Simulation summary

GGA-PBEsol gives HfZrTi2O8 (I-4) a ΔEf of -3.38 eV per atom.
GGA-PBEsol predicts that the neutral point defect V(Pb) in rock-salt PbTe (32-atom simulation cell) has an average outward relaxation of the first-neighbor shell around the defect of 0.004 Å and a largest displacement of a host atom of 0.031 Å.
MS2 gives a 2D slab of VReSeS3 a computed VBM–CBM gap of 1.04 eV.
GGA-PBE gives PdCoOSe (R3m, #160) a cell parameter a of 3.173 Å, a cell length c of 20.00 Å, a ρ_calc of 7.437 g/cm³, an avg. NN distance rNN of 2.086 Å and a minimum interatomic distance of 2.010 Å.
PBE+D3(BJ) predicts that a 2D slab of As2S3 (P-1, #2) (2 layers thick) has an IP of 5.52 eV.
r²SCAN predicts that the neutral point defect In(Sb) (site 5 of 7) in In6GaSb7 (R3m, #160) (42-atom simulation cell) has a N(E) within ~0.4 eV of EF of 0.146 states/eV per atom.
rev-vdW-DF2 predicts that BN (P-6m2, #187) has a volume per atom of 8.9 Å³ per atom. As measured, BN (F-43m) has a volume of 5.91 Å³/atom (diffraction).
WC gives Sb substituting for S (next to 1 Mg and 3 Zn) in Mg2CdZnS4 (R3m) (1 in 16) (remark: doubtful: the moment doesn't fit the electron count, so bands are partly filled on this k-mesh) a net spin magnetic moment per cell of 0.557 μB and a largest local magnetic moment (spin contribution) of 0.259 μB.
r2SCAN+rVV10 gives C substituting for N in ReNCl4 (I4) (1 in 4) a cell parameter a of 8.171 Å, a cell length c of 4.015 Å, a mean nearest-neighbor distance dNN of the dopant site of 1.768 Å and a change in average atomic volume of -0.352 %.
B3LYP predicts that InGaAsSb(11-20) surface (P3m1, #156) (10.7 Å thick layer) has a computed direct band gap of 1.665 eV.
WC gives the neutral point defect V(Ga) in spinel ZnGa2O4 (28-atom simulation cell) a net spin magnetic moment per cell of 3 μB and a largest local magnetic moment (spin contribution) of 0.434 μB.
GGA-PBEsol predicts that AlInGaPSb2 (C2221) has a volume per atom of 27.4 Å³ per atom.
revPBE predicts that Li2Sc2Te3Se (R3m, #160) has a computed VBM–CBM gap of 1.05 eV.
GGA-PBE gives Al7P3Sb4 (C2, #5) (remark: doubtful) an electron effective mass of 0.34 m₀.
PET-OMAD-S (machine-learned potential) predicts that the (100) surface of In2GaP3 (I-4m2) (8.1 Å film) has a specific surface energy of 0.73 J/m2.
r²SCAN gives a (0001)-oriented film of Mn3Sn (around 8 Å in thickness) (remark: doubtful) a workfunction of 4.29 eV.
GGA-PBEsol predicts that C(110) surface (Fd-3m, #227) (H-capped slab of thickness 5.1 Å) has an E_vac − E_CBM of 1.11 eV.
PBE+D3(BJ) gives the neutral point defect V(S) (site 5 of 6) in WMo2S6 (Cm, #8) (27-atom simulation cell) an average outward relaxation of the first-neighbor shell around the defect of -0.008 Å and a largest displacement of a host atom of 0.071 Å.
PBE+D3(BJ) gives the neutral point defect V(Li) (site 1 of 5) in Li4Mg2SiSn (Cmm2, #35) (vs. pure elements, 32 atoms/cell) (remark: doubtful: it includes the strain energy of another functional's geometry) a defect formation energy of 0.20 eV.
GGA-PBE predicts that MgHgZnTe3(11-20) surface (P3m1, #156) (6.7 Å thick layer) has an IP of 5.16 eV.
HSE03 predicts that Sn3SiO8 (Cmmm, #65) has a computed largest energy gap near the Fermi level of 2.755 eV and a computed ε(lowest unoccupied) − ε(highest occupied) of 2.755 eV.
GGA-PBE predicts that YSc2InN4(100) surface (I-4m2, #119) (9.3 Å thick layer) has an E_vac − E_CBM of 2.42 eV.
r2SCAN+SOC predicts that TaWSi4(010) surface (Cmmm, #65) (15.9 Å thick layer) has a N(E) within ~0.2 eV of EF of 0.298 states/eV per atom.
GGA-PBE predicts that TaRe2(110) surface (I4/mmm, #139) (4.5 Å thick layer) (remark: doubtful: it includes the strain energy of another functional's geometry) has a specific surface energy of 2.66 J/m2.
LDA predicts that α-Zr(0001) surface (10.2 Å thick layer) has a workfunction of 4.60 eV. In experiments on Zr (P63/mmc), the work function is 4.1 eV (thermionic emission).
GGA-PBE predicts that rock-salt HfC has a bulk modulus K of 251 GPa. In the lab, it shows a bulk modulus of 242 GPa (B1 NaCl, 298 K).
LDA predicts that BP (P63/mmc) has a ΔEf of 0.02 eV per atom. Experimentally, BP (cubic, F-43m) has a formation enthalpy of -27.6 kcal/mol (298 K).
PET-OMAD-S (machine-learned potential) gives Al5InP5As (R3, #146) a Voigt–Reuss–Hill shear modulus of 37.79 GPa, a Young's modulus (Voigt–Reuss–Hill average) of 97.46 GPa, a C11 of 131.3 GPa, a C12 of 56.85 GPa, a C13 of 42.04 GPa and a C33 of 150.4 GPa.
PET-OMat-S (machine-learned potential) predicts that a neutral O vacancy (3-fold site) in monoclinic ZrO2 (P21/c) (24-atom cell, Zr-rich) has a defect formation energy of 0.92 eV.
LDA gives a 2D slab of MoSeTe (remark: doubtful) an E_vac − E_CBM of 5.08 eV.
GGA-PBE gives CaMgNi4O8 (I-4, #82) a volume per atom of 10.9 Å³ per atom.
GGA-PBEsol gives monoclinic HfO2(001) surface (5.2 Å thick layer) an E_vac − E_CBM of 2.89 eV. Measurements on HfO2 (phase not stated) find an electron affinity of 2.5 eV.